Task: estimate the DFT-PBE result for CoFe(10-10) in #166 (t_film = 3.6 Å).
Answer: net magnetization 2.29 Bohr magnetons per atom

Task: estimate the SevenNet-0 (machine-learned potential) result for Sb3GaSeS3Te2 in #8 (remark: doubtful: it includes the strain energy of another functional's geometry).
Answer: ΔE_mix vs. Cm Sb3GaSe4Te2 and Cm Sb3GaS4Te2 8.465 meV per atom

Q: What does DFT-PBE give for the (100) surface of MnP-type PdSi in Pnma (16.6 Å film)?
A: The density of states N(E) averaged over approximately EF ± 0.2 eV is 0.353 states/eV per atom.

Task: estimate the vdW-DF2 result for LaBi3(111) in #221 (t_film = 5.8 Å).
Answer: E_vac − EF 4.06 eV

Task: estimate the DFT-PBEsol result for a neutral Ga_In center (site 1 of 4) in ordered In0.8Ga0.2P0.6As0.4 in #8 (relative to the pure elements, supercell of 30 atoms).
Answer: formation enthalpy -0.24 eV

Q: What does HSE06@PBE give for Cd2ZnSe3(100) in #119 (t_film = 8.5 Å)?
A: The calculated minimum direct energy gap is 2.195 eV.
As measured, bulk Cd2ZnSe3 (alloy, P63mc) has a band gap of 1.99 eV (295 K, photoluminescence).

Q: What does SCAN give for CuPt-ordered GaP0.5As0.5(11-20) (t_film = 5.9 Å)?
A: The calculated Eg is 0.46 eV.
When bulk GaP0.5As0.5 (alloy, F-43m) is measured, the band gap is 2.0 eV (300 K).

Task: estimate the DFT-PBEsol result for rock-salt HfC(001) (t_film = 9.2 Å).
Answer: density of states N(E) averaged over approximately EF ± 0.2 eV 0.161 states/eV per atom

Task: estimate the DFT-PBE result for TiC2O6 in #21.
Answer: calculated Eg 2.70 eV

Task: estimate the DFT (LDA) result for Bi substituting for V in rutile VO2 in P42/mnm (25% Bi).
Answer: density of states N(E) averaged over approximately EF ± 0.4 eV 0.473 states/eV per atom, degree of spin polarisation around EF 65.82 %, M_tot per cell 1.951 Bohr magnetons and maximum local spin moment 0.760 Bohr magnetons

Q: What does DFT-PBE give for ordered MgGe0.5Si0.5N2 in #7?
A: The mean bond length at the Si site for 4-fold coordination is 1.765 Å.

Q: What does DFT-PBEsol give for ordered Mg0.25Zn0.75O(010) in #8 (t_film = 4.9 Å)?
A: The ionization potential is 5.80 eV.

Q: What does DFT-PBE give for the (100) surface of IrNiGe2 in Pmn21 (3.6 Å film)?
A: The specific surface energy is 1.13 J/m^2.

Q: What does GLLB-SC give for ordered Cd0.75Hg0.25S0.5Se0.5 in #8?
A: The calculated minimum direct energy gap is 1.044 eV.

Q: What does r2SCAN+D3(BJ) give for ordered In0.5Ga0.5Sb(11-20) in #156 (t_film = 8.9 Å)?
A: The ionization potential is 4.96 eV.

Q: What does DFT-PBE give for a Sb_Sn center (next to 4 Sn) in Sn2SiGe3 in #156 (1 out of 12) (remark: doubtful)?
A: The ΔE_sub is 0.12 eV.